Calculated properties

Formula & Space group & Case & Theory & Volume per atom [Å³/atom] & expt. \\
\hline
tetragonal NbZrC$_{2}$ & I4$_{1}$/amd, no. 141 & - & r2SCAN & 12 & - \\
hexagonal BN & P6$_{3}$/mmc, no. 194 & - & HSE06 & 11 & BN (F-43m): volume 5.91 Å³/atom (diffraction) \\
CsPt4Sn4 & P4/mmm & no spin & r2SCAN & 22 & - \\
triclinic InBi$_{4}$Y$_{11}$S$_{24}$ & P$\bar{1}$, no. 2 & - & HSE06 & 26 & - \\
Sb3O3(BO3) & P-1 & - & r2SCAN & 17 & - \\
Mg3Pd4Sb & Im-3m & - & OFR2 & 16 & - \\
triclinic Sn$_{8}$Pt$_{7}$CuTe$_{8}$ & P1, no. 1 & - & r2SCAN+rVV10 & 23 & - \\
CrTi3O8 & Cmmm & - & HSE06 & 10 & - \\
half-Heusler PtTiGe & F$\bar{4}$3m, no. 216 & - & r2SCAN+rVV10 & 17 & - \\
orthorhombic ordered Cd$_{2}$Ge$_{0.25}$Si$_{0.75}$O$_{4}$ & C222, no. 21 & - & HSE06 & 13 & - \\
triclinic TiVO$_{4}$F·H$_{2}$O & P1, no. 1 & - & r2SCAN+D4 & 10 & - \\
triclinic Nb$_{5}$Ru$_{3}$O$_{16}$ & P1, no. 1 & - & r2SCAN & 11 & - \\
Al8P2S9 & C2 & - & HSE06 & 22 & - \\
Pt7IrO15F & Pm & - & B3LYP & 11 & - \\
Cu9Mg2GaSn4Te16 & P-4 & - & r2SCAN+rVV10 & 29 & - \\
triclinic In$_{15}$Ba$_{24}$AsP$_{32}$ & P1, no. 1 & - & HSEsol & 29 & - \\
rhombohedral ScBi$_{3}$S$_{6}$ & R$\bar{3}$, no. 148 & - & r2SCAN+rVV10 & 26 & - \\
Zn4Be3Si3O12 & P-43n & - & r2SCAN & 11 & - \\
SrLa2Cu2O6 & I4/mmm & - & r2SCAN & 13 & - \\
rhombohedral La$_{2}$PS & R$\bar{3}$m, no. 166 & - & r2SCAN & 27 & - \\
monoclinic TaNaTe$_{2}$ & P2$_{1}$/m, no. 11 & - & r2SCAN+rVV10 & 25 & - \\
triclinic Ta$_{3}$BiSb$_{12}$O$_{32}$ & P1, no. 1 & - & r2SCAN & 13 & - \\
cubic Th$_{2}$Al$_{16}$Cu$_{12}$TlNaO$_{48}$ & Fm$\bar{3}$, no. 202 & - & r2SCAN & 9 & - \\
rhombohedral PdBa$_{2}$Si & R3m, no. 160 & - & r2SCAN+rVV10 & 37 & - \\